{"formula": "BSTa", "sg": "P-3m1", "xc": "r2SCAN+rVV10", "mean atomic volume [A^3/atom]": 14.0}
{"formula": "Ba2BiInSe5", "sg": "Cmc21", "xc": "PBE", "mean atomic volume [A^3/atom]": 31.5, "experiment": "volume 30.29 Å³/atom (293 K, diffraction)"}
{"formula": "TlAgHfSe3", "sg": "Cmcm", "xc": "r2SCAN", "mean atomic volume [A^3/atom]": 25.1}
{"formula": "Ge2Th3", "sg": "P4/mbm", "xc": "PBE", "mean atomic volume [A^3/atom]": 26.6, "experiment": "volume 26.51 Å³/atom (diffraction)"}
{"formula": "RuOs4Ir4", "sg": "I4/mmm", "xc": "PBE", "mean atomic volume [A^3/atom]": 14.3}
{"formula": "O3PbV", "sg": "P4mm", "xc": "r2SCAN+U", "mean atomic volume [A^3/atom]": 13.7, "experiment": "volume 13.49 Å³/atom (293 K, diffraction)"}
{"formula": "BaAg2Hg2S4", "sg": "P4/nbm", "xc": "r2SCAN", "mean atomic volume [A^3/atom]": 28.4}
{"formula": "Ag4PrZn", "sg": "R3m", "xc": "PBEsol", "mean atomic volume [A^3/atom]": 18.9}
{"formula": "LiNa2O4P", "sg": "Pmn21", "xc": "r2SCAN", "mean atomic volume [A^3/atom]": 12.1}
{"formula": "O3Sb2", "sg": "P21/m", "xc": "r2SCAN+rVV10", "mean atomic volume [A^3/atom]": 19.8, "experiment": "O3Sb2 (Fd-3m): volume 17.17 Å³/atom (diffraction)"}
{"formula": "SrGe2O5", "sg": "P-1", "xc": "HSE06", "mean atomic volume [A^3/atom]": 12.0}
{"formula": "BeF4Li2", "sg": "I-42d", "xc": "r2SCAN", "mean atomic volume [A^3/atom]": 9.8, "experiment": "BeF4Li2 (R-3): volume 10.82 Å³/atom (diffraction)"}